HSE06 run on strontium manganite (space group P63/mmc, hexagonal) finished: theoretical bandgap energy = 2.7 eV [experimental value: SrMnO3 (4H hexagonal perovskite, P63/mmc): band gap = 2.5 eV (film, UV-Vis transmission)]
PBEsol run on FeMnNiPt (space group P4/mmm, tetragonal) finished: DOS within ~0.2 eV of E_F = 1.174 states/eV per atom, DOS spin polarization near E_F = -34.23 %, largest atomic spin magnetic moment = 3.193 μB
PET-OMat-S (machine-learned potential) run on WMoN2 (space group P63/mmc, hexagonal) finished: lowest zone-centre optic mode frequency (negative when imaginary) = 76.29 cm-1
PBE run on CsRbCl2 (space group P4/mmm, tetragonal), -1% (001) biaxial strain finished: ε_s = 9
PBEsol run on beta-manganese pyrovanadate, ε_[010] = +2.4%, uniaxial finished: V/N = 12 Å³/atom [experimental value: unstrained Mn2V2O7 (C2/m): volume = 12.85 Å³/atom (diffraction)]
HSE06@PBE run on Li6NBr3 (space group Fm-3m, cubic), under 16 GPa finished: theoretical bandgap energy = 3.6 eV
PBEsol run on MnFePtPd5 (space group Pmmm, orthorhombic) (remark: doubtful) finished: DOS within ~0.2 eV of E_F = 0.740 states/eV per atom, DOS spin polarization near E_F = -8.91 %
PET-MAD-S 1.6 (machine-learned potential) run on HfSiC2 (space group P63mc, hexagonal) finished: C44 = 42.29 GPa, Poisson's ratio (Hill) = 0.308, longitudinal acoustic velocity (polycrystalline average) = 5.918 km s⁻¹, polycrystalline shear wave velocity = 3.117 km s⁻¹, elastic Debye temperature θ_D = 440.0 K
PBEsol run on ScZnAlO4 (space group R3m), -3% biaxial strain in the (0001) plane finished: V/N = 10 Å³/atom
PBE run on Na2AgInP2 (space group P-4m2, tetragonal) finished: V/N = 22 Å³/atom
PBE+U run on Ba3CoMnO6 (space group R-3c, rhombohedral) finished: net magnetization = 0.4 μB per atom
r2SCAN run on Y2CdS4 thiospinel, under 1 GPa finished: ε_s = 13
HSE06 run on HfSnS2Se2, 2D sheet, uniaxial strain ε_yy = -3%, y in-plane and ⊥ shortest lattice vector (remark: doubtful) finished: ionization potential = 6.3 eV
MACE-MPA-0 (machine-learned potential) run on Pb2HfTiO6 (space group P4mm, tetragonal), -1.5% (100) biaxial strain finished: V/N = 14 Å³/atom
AM05 run on HZO (space group Pmmn, orthorhombic), ε_[100] = -0.5%, uniaxial finished: electron effective mass m* = 0.86 m_0
PBE run on CaMnF4 (space group I4/mcm, tetragonal), +1.2% (001) biaxial strain finished: cell length a = 5.525 Å, lattice parameter c = 10.75 Å, density = 3.462 g/cm3, mean distance to the closest neighbouring atom = 2.135 Å, minimum first-shell coordination distance d_min of Mn = 2.084 Å, maximum first-shell Mn–neighbour separation r_max = 2.084 Å
PBEsol run on Nb3W3Zn4 (space group Amm2), -2.4% biaxial strain in the (010) plane finished: DOS within ~0.2 eV of E_F = 0.413 states/eV per atom
r2SCAN run on carbon, 2D sheet, biaxial strain ε_∥ = +1% finished: E_vac − E_F = 4.3 eV
HSE06 run on Rb4GaVF12 (space group P-3m1, trigonal) finished: theoretical bandgap energy = 2.8 eV
PBE run on BaCd2P2 (space group P-3m1, trigonal), -2.4% (0001) biaxial strain (remark: without LO-TO splitting) finished: highest phonon wavenumber at q = 0 (without LO–TO splitting) = 249 cm-1 [experimental value: unstrained BaCd2P2 (P-3m1): highest zone-centre phonon = 262 cm⁻¹ (powder, Raman)]
GFN1-xTB (tight binding) run on germanium, 2D sheet finished: lowest zone-centre optic mode frequency (negative when imaginary) = -85.14 cm-1
MS2 run on InGaP2 (space group Cm) (remark: doubtful: it includes the strain energy of another functional's geometry) finished: E_f = -0.3 eV atom⁻¹
PET-OMAD-S+D3(BJ) (machine-learned potential) run on HfZrCl8 (space group P2) finished: V/N = 25 Å³/atom
CHGNet 0.3.0 (machine-learned potential) run on TiVCN (space group P4/mmm), +3% uniaxial strain along [001] finished: V/N = 10 Å³/atom